Mg₂AgGaTe₄ (magnesium silver gallium telluride) (I4̄2m), uniaxial strain ∥ [001]: +1.5% by HSE06 → lattice parameter along the a axis 6.403 Å, c-axis lattice parameter 12.67 Å, density ρ 4.711 g/cc, mean nearest-neighbor separation 2.702 Å, shortest bond length from Mg to its first coordination sphere 2.795 Å, longest center-to-vertex distance in the Mg coordination polyhedron 2.795 Å
Cr₃WSb₈ (chromium tungsten antimonide) (P422), (110) in-plane biaxial strain of -3.6% by r2SCAN → lattice parameter along the a axis 6.589 Å, c-axis lattice parameter 5.763 Å, density ρ 8.736 g/cc, mean nearest-neighbor separation 2.832 Å, shortest bond length from Cr to its first coordination sphere 2.831 Å, longest center-to-vertex distance in the Cr coordination polyhedron 2.976 Å
Be2Cd3STe4 (Imm2), at 8 GPa by r2SCAN → lattice parameter along the a axis 4.033 Å, lattice parameter b 20.45 Å, c-axis lattice parameter 5.874 Å, density ρ 6.155 g/cc, mean nearest-neighbor separation 2.350 Å, shortest bond length from Cd to its first coordination sphere 2.499 Å
Mg3ZnSi2O8 (Cm), +3% uniaxial strain along [001] by HSE06 → lattice parameter along the a axis 9.311 Å, lattice parameter b 2.748 Å, c-axis lattice parameter 9.697 Å, density ρ 4.317 g/cc, mean nearest-neighbor separation 1.857 Å, shortest bond length from Si to its first coordination sphere 1.724 Å
ZrGa2-type TiAl₂, (100) in-plane biaxial strain of -1% by r2SCAN → lattice parameter along the a axis 3.938 Å, lattice parameter b 11.96 Å, c-axis lattice parameter 3.950 Å, density ρ 3.636 g/cc, mean nearest-neighbor separation 2.713 Å, shortest bond length from Al to its first coordination sphere 2.706 Å; vs observed: TiAl2 (Cmmm): a = 3.959, b = 12.094 Å (diffraction, on the paper's own axes); unstrained TiAl2 (I41/amd): density = 3.512 g/cm³ (X-ray density)
rhombohedral boron nitride, P = 2 GPa by r2SCAN+rVV10 → lattice parameter along the a axis 2.498 Å, c-axis lattice parameter 9.309 Å, density ρ 2.458 g/cc, mean nearest-neighbor separation 1.442 Å, shortest bond length from B to its first coordination sphere 1.442 Å, longest center-to-vertex distance in the B coordination polyhedron 1.442 Å; vs observed: BN (rhombohedral, R3m) at ambient pressure: a = 2.504, c = 10.01 Å (hexagonal axes), density = 2.25 g/cm³
Na₂YBiTe₃Se (Pm) by r2SCAN → lattice parameter along the a axis 7.648 Å, lattice parameter b 4.366 Å, c-axis lattice parameter 7.837 Å, density ρ 5.402 g/cc, mean nearest-neighbor separation 3.030 Å, cell angle beta (conventional cell) 108.8 °
platinum (P6₃/mmc) by r2SCAN → lattice parameter along the a axis 2.761 Å, c-axis lattice parameter 9.293 Å, density ρ 21.12 g/cc, mean nearest-neighbor separation 2.761 Å; vs observed: Pt (cubic, Fm-3m): density = 21.5 g/cm³ (298 K)
In₂Al₃P₅ (indium aluminum phosphide) (I4̄m2) by HSE06 → lattice parameter along the a axis 3.988 Å, c-axis lattice parameter 28.24 Å, density ρ 3.442 g/cc, mean nearest-neighbor separation 2.428 Å, shortest bond length from P to its first coordination sphere 2.384 Å, longest center-to-vertex distance in the P coordination polyhedron 2.530 Å
In2GaAl2P5 (I-4m2) by r2SCAN → lattice parameter along the a axis 3.983 Å, c-axis lattice parameter 28.29 Å, density ρ 3.760 g/cc, mean nearest-neighbor separation 2.414 Å
CaMgPt₂Al intermetallic (I4̄m2) by r2SCAN → lattice parameter along the a axis 4.113 Å, c-axis lattice parameter 11.51 Å, density ρ 8.217 g/cc, mean nearest-neighbor separation 2.700 Å
half-Heusler HfPdSn, P = 1 GPa by r2SCAN → lattice parameter along the a axis 6.303 Å, density ρ 10.71 g/cc, mean nearest-neighbor separation 2.729 Å, shortest bond length from Pd to its first coordination sphere 2.729 Å, longest center-to-vertex distance in the Pd coordination polyhedron 2.729 Å, relative volume variation -0.715 %; vs observed: HfPdSn (F-43m) at ambient pressure: a = 6.299 Å (diffraction)
Na₃LiH₄Te₄ (P1) by PBEsol (remark: doubtful) → lattice parameter along the a axis 6.321 Å, c-axis lattice parameter 8.578 Å
TaTi₂SiC₄ (P3m1) by r2SCAN → lattice parameter along the a axis 3.284 Å, c-axis lattice parameter 10.88 Å, density ρ 5.768 g/cc, mean nearest-neighbor separation 1.982 Å, shortest bond length from Si to its first coordination sphere 1.877 Å, longest center-to-vertex distance in the Si coordination polyhedron 1.992 Å
CuGa2S3Br (Cm) by r2SCAN → lattice parameter along the a axis 12.49 Å, lattice parameter b 3.700 Å, c-axis lattice parameter 6.635 Å, density ρ 4.155 g/cc, mean nearest-neighbor separation 2.280 Å, cell angle beta (conventional cell) 98.89 °
HCoO₂ (Cmc2₁) by r2SCAN+rVV10 → lattice parameter along the a axis 2.830 Å, lattice parameter b 11.74 Å, c-axis lattice parameter 3.760 Å, density ρ 4.890 g/cc, mean nearest-neighbor separation 1.448 Å, Co–neighbour distance averaged over the 6 closest atoms 1.900 Å; vs observed: HCoO2 (R-3m): density = 4.72 g/cm³
InPS₄ (I4̄) by r2SCAN → lattice parameter along the a axis 5.742 Å, c-axis lattice parameter 9.046 Å, density ρ 3.051 g/cc, mean nearest-neighbor separation 2.119 Å; vs observed: a = 5.6 Å (tetragonal), density = 3.16 g/cm³ (tetragonal)
B₃N₂P (I4̄m2), uniaxial strain ∥ [110]: -1.6% by r2SCAN → lattice parameter along the a axis 2.767 Å, c-axis lattice parameter 11.90 Å, density ρ 3.333 g/cc, mean nearest-neighbor separation 1.670 Å, shortest bond length from B to its first coordination sphere 1.630 Å, longest center-to-vertex distance in the B coordination polyhedron 1.635 Å
iron arsenic sulfide (P2₁/c), P = 3 GPa by r2SCAN → lattice parameter along the a axis 5.661 Å, lattice parameter b 5.610 Å, c-axis lattice parameter 5.681 Å, density ρ 6.457 g/cc, mean nearest-neighbor separation 2.230 Å, shortest bond length from Fe to its first coordination sphere 2.168 Å; vs observed: FeAsS (P21/c): a = 5.761, b = 5.684, c = 5.767 Å (single crystal, 298 K, single-crystal X-ray diffraction, on the paper's own axes); FeAsS (arsenopyrite, P21/c) at ambient pressure: density = 6.07 g/cm³ (specific gravity)
LiSn (P2/m) by PBEsol → lattice parameter along the a axis 5.093 Å, lattice parameter b 3.176 Å, c-axis lattice parameter 7.665 Å, density ρ 5.231 g/cc, mean nearest-neighbor separation 2.961 Å, cell angle beta (conventional cell) 105.2 °; vs observed: a = 5.17, b = 3.18, c = 7.74 Å (X-ray diffraction, on the paper's own axes)
indium tantalate (Cmmm) by HSE06 → lattice parameter along the a axis 6.747 Å, lattice parameter b 6.998 Å, c-axis lattice parameter 3.140 Å, density ρ 8.059 g/cc, mean nearest-neighbor separation 2.001 Å, shortest bond length from In to its first coordination sphere 2.117 Å
V₃AlC₂ (vanadium aluminum carbide) (P6₃/mmc) by r2SCAN → lattice parameter along the a axis 2.903 Å, c-axis lattice parameter 17.87 Å, density ρ 5.191 g/cc, mean nearest-neighbor separation 2.130 Å
Sr₂AgAuO₄ (strontium silver gold oxide) (C2/m) by PBEsol → lattice parameter along the a axis 7.182 Å, lattice parameter b 9.503 Å, c-axis lattice parameter 3.591 Å, density ρ 7.374 g/cc, mean nearest-neighbor separation 2.155 Å, cell angle beta (conventional cell) 91.17 °
SiC (Imm2), +0.8% biaxial strain in the (100) plane by r2SCAN → lattice parameter along the a axis 3.087 Å, lattice parameter b 9.464 Å, c-axis lattice parameter 4.536 Å, density ρ 3.015 g/cc, mean nearest-neighbor separation 1.776 Å, shortest bond length from Si to its first coordination sphere 1.900 Å; vs observed: unstrained SiC (phase not stated): density = 3.2 g/cm³ (fibre)